Simulation summary

Heusler ScPd2Sn (Fm-3m), +3% uniaxial strain along [001]
functional: PBEsol
calculated band gap: 0.00 eV
expt.: unstrained ScPd2Sn (Fm-3m): band gap 0 eV (a metal, no gap)

MgGa2GeN4 (I-42m), at the lattice parameters of MgGa2SnN4
functional: DD-r2SCANH+SOC
calculated band gap: 3.20 eV

AuCuSc2Te4 (I-42m), at the lattice parameters of AuCuIn2Te4
functional: HISS
calculated band gap: 1.89 eV

Ga5Al3TeSe7 (P3m1), -2.25% (0001) biaxial strain, out-of-plane dimension fixed
functional: LDA
calculated band gap: 0.19 eV

L10 CoPt, +2.4% strain applied along the [110] axis
functional: HSE06
calculated band gap: 0.00 eV
expt.: unstrained CoPt (phase not stated): band gap 0 eV (metallic, no gap)

Zr3Sb (Pmmn)
functional: HSEsol
calculated band gap: 0.00 eV

KGaSSe (R3m)
functional: r2SCAN+D3(BJ)
calculated band gap: 1.48 eV

Hf2NiSi2 (Immm), at the lattice parameters of Hf2PdSi2
functional: HSE06
calculated band gap: 0.00 eV

In3Ga5P8 (R3m)
functional: HSE06
calculated band gap: 1.69 eV

CdSrBiAsO6 (R3)
functional: WC
calculated band gap: 2.20 eV

CsPbGaCl6 (P312), at the lattice parameters of CsPbInCl6
functional: DD-r2SCANH
calculated band gap: 6.53 eV

Y3Zr2TiN6 (C2/m)
functional: PBEsol
calculated band gap: 0.00 eV

ScMgAl (Imma)
functional: AM05
calculated band gap: 0.00 eV

Hg2Al (P21/m)
functional: HISS
calculated band gap: 0.00 eV

CaIn2S3O (Cm), on the lattice of CaBi2S3O
functional: DD-RSH-CAM
calculated band gap: 2.77 eV

ZrZnBi (I4/mmm)
functional: mBEEF
calculated band gap: 0.00 eV

Ag2GeTe2S (Cmc21)
functional: HSE06
calculated band gap: 0.71 eV

CsAg2Cl2I (P21/m)
functional: HSE06
calculated band gap: 3.54 eV

YWN3 (Ama2)
functional: GW (G0W0@HSE06)
calculated band gap: 2.71 eV

Ta2SiC (R-3m), at the lattice parameters of Ta2GaC
functional: r²SCAN
calculated band gap: 0.00 eV

NiGe (P4/nmm)
functional: rVV10
calculated band gap: 0.00 eV

K2ThCu2S4 (C2/m), (100) in-plane biaxial strain of +1%
functional: CAM-B3LYP+SOC
calculated band gap: 4.90 eV
expt.: unstrained K2ThCu2S4 (C2/m): band gap 2.17 eV (optical measurement)

In2AlN3 (P-3m1), at 3 gigapascals
functional: PBEsol
calculated band gap: 1.27 eV

SrCaS6 (P-4)
functional: CAM-B3LYP
calculated band gap: 5.63 eV

Y2ZnIn (Fm-3m), (110) in-plane biaxial strain of +0.5%
functional: HSE06
calculated band gap: 0.00 eV

Sc2S3 (R-3), at 0.5 GPa
functional: PBEsol
calculated band gap: 1.29 eV
expt.: Sc2S3 (Fddd) at ambient pressure: band gap 2.8 eV

4H-SiC (P63mc), +2.4% uniaxial strain along [11-20], other dimensions held
functional: HSE06
calculated band gap: 2.99 eV
expt.: unstrained SiC (4H, P63mc): band gap 3.26 eV (300 K)

BaSrCoPdN (Imma)
functional: PBEsol+DMFT
calculated band gap: 0.00 eV

Hf2NbRh6Zn3 (Immm), -2.25% strain applied along the [010] axis
functional: HSE06
calculated band gap: 0.00 eV

LaBr2 (R3m)
functional: optB88-vdW
calculated band gap: 0.00 eV

SnCGeSi5 (Pmm2)
functional: HISS
calculated band gap: 0.00 eV

AgSeO3 (P21/m), (001) in-plane biaxial strain of +4.5%
functional: PBEsol
remark: doubtful: two programs disagree under PBEsol
calculated band gap: 0.27 eV